First-principles data

CuPt-type GaInAs₂, Inᵢ⁰ center, 28-atom supercell, referenced to the pure elements / r²SCAN (remark: doubtful) / E_form: 3.20 eV
Sc₂Al₅InO₁₂ (R3, #146) / MACE-MPA-0 (machine-learned potential) / bulk modulus K: 187 GPa
Rh2O3 (R-3c), (0001) surface, 9.4 Å film / RPBE / ionization energy: 4.86 eV
GaAlP2 (R3m), (11-20) surface, 7.7 Å film / MS2 / ionization energy: 5.88 eV
YAlO₃ (R32, #155), Mg_{Al} center, 1 of 8 replaced / r²SCAN / unit-cell edge length a: 5.367 Å / length of lattice vector c: 13.85 Å / mean distance between the dopant and its 6 nearest neighbours: 2.140 Å / relative change in volume per atom: 1.289 %
MoWS₂Te₂ (P6̄m2, #187), Hᵢ⁰ center, -0.75% biaxial epitaxial strain on (0001) (ordered-phase indexing), 24-atom simulation cell / optB88-vdW / calculated max. energy gap near EF: 0.269 eV / calculated energy gap between occupied and unoccupied states: 0.000 eV
Sc₃AlN₄(010) surface (C2/m, #12), film 6.2 angstroms in thickness / GGA-PBEsol / surface formation energy: 2.63 J m⁻²
Ge₅Si (P3m1, #156) / BLYP (remark: doubtful: it includes the strain energy of another functional's geometry) / ΔHf: 0.04 eV atom⁻¹
normal spinel Zn2SnO4 (Fd-3m) / r2SCAN+D3(BJ)-ATM / ΔHf: -1.64 eV atom⁻¹
TaNbC₂(112̄0) surface (P6̄m2, #187), film 6.1 angstroms in thickness / GGA-PBE (remark: doubtful: it includes the strain energy of another functional's geometry) / surface formation energy: 2.65 J m⁻²
rock-salt InP (Fm-3m), (001) surface, 8.3 Å film / GGA-PBEsol / density of electronic states g(E) within roughly 0.2 eV on either side of the Fermi level: 0.602 states/eV per atom
NaTaO₃ (R3̄c, #167) / HSE06@PBE / calculated bandgap energy: 4.60 eV [lab value: NaTaO3 (orthorhombic, Pnma): band gap = 4.1 eV (direct)]
rock-salt LaSe (Fm-3m), (110) surface, 12.7 Å film / GGA-PBE / vacuum work function: 2.40 eV
Co, (111) film, about 8 Å thick, with Ag for the outermost Co / GGA-PBE (remark: doubtful) / vacuum work function: 4.82 eV
Fe₂PtNi (Pmmm, #47) / GGA-PBE / unit-cell edge length a: 2.652 Å / b-axis length: 3.662 Å / length of lattice vector c: 5.243 Å / ρ_calc: 11.92 g cm⁻³ / mean nearest-neighbor separation: 2.527 Å / minimum distance between any two atoms: 2.457 Å
GaAlAs₂(100) surface (Pmn2₁, #31), film 6.1 angstroms in thickness / LDA / EA: 5.09 eV
MgCd₂Hg₃Te₆ (P3m1, #156), v_{Te}⁰ center (next to 3 Hg and 1 Mg), 36-atom supercell, referenced to the pure elements / GGA-PBEsol / E_form: 1.44 eV
beta-Ge₃N₄, v_{Ge}⁰ center, supercell size: 28 atoms / GGA-PBE / net magnetic moment of the simulation cell (spin only): 4 Bohr magnetons / maximum atom-resolved spin moment: 1.006 Bohr magnetons
Ni₃Al₅ (C2/m, #12) / GGA-PBE / density of electronic states g(E) within roughly 0.4 eV on either side of the Fermi level: 0.411 states/eV per atom
InGaP₂(112̄0) surface (P3m1, #156), film 4.0 angstroms in thickness / r²SCAN / mean nearest-neighbor separation: 2.339 Å / vertical distance between the film's topmost and bottommost nuclei: 2.604 Å / minimum distance between any two atoms: 2.286 Å
CsBiF₆, thin (112̄0)-oriented layer, thickness ≈ 8 Å, Cl substituted for the outermost F / HSE06@PBE / calculated bandgap energy: 3.83 eV
AuCd-type MoPt / PBE+rVV10L / density of electronic states g(E) within roughly 0.2 eV on either side of the Fermi level: 0.709 states/eV per atom / ⟨vF⟩: 3.787 10⁵ m/s
InGaZnO4 (R3m), Hg substituting for Ga, 1 in 4 / PBE+D3(BJ) (remark: doubtful: it includes the strain energy of another functional's geometry) / substitutional energy: 5.51 eV
NbWGe2Si2, (100) film, about 12 Å thick (on the ordered crystal's own axes) / rev-vdW-DF2 / calculated bandgap energy: 0.00 eV
PdTa₂Se₅, Pd_{Se}⁰ center (next to 3 Ta) in a sheet, supercell size: 32 atoms / WC / calculated energy gap between occupied and unoccupied states: 0.000 eV
AgTlSe₂ (R3m, #160) / GGA-PBEsol / ΔHf: -0.12 eV atom⁻¹
GaAl2N3 (R3) / LDA / calculated max. energy gap near EF: 3.266 eV / calculated energy gap between occupied and unoccupied states: 3.266 eV [lab value: GaAl2N3 (alloy, P63mc): band gap = 4.87 eV (film, optical transmittance and reflectance)]
BiNbC₂ (R3m, #160), two-dimensional (2D) nanosheet, 4 monolayers / PBE+D3(BJ) (remark: doubtful) / vacuum work function: 5.60 eV
InGaAl2N4 (Pm), neutral Al-on-In antisite, 32-atom cell / HSE06@PBE / calculated max. energy gap near EF: 3.374 eV / calculated energy gap between occupied and unoccupied states: 3.374 eV
WMoSi4 (Cmme), (110) surface, 5.9 Å film / WC / density of electronic states g(E) within roughly 0.2 eV on either side of the Fermi level: 0.446 states/eV per atom
In5Al2P7 (Cm) / r2SCAN+D4 / calculated max. energy gap near EF: 1.630 eV / calculated energy gap between occupied and unoccupied states: 1.630 eV
ZrVC2 (P4/mmm), (110) surface, 4.4 Å film / GGA-PBEsol / density of electronic states g(E) within roughly 0.2 eV on either side of the Fermi level: 0.628 states/eV per atom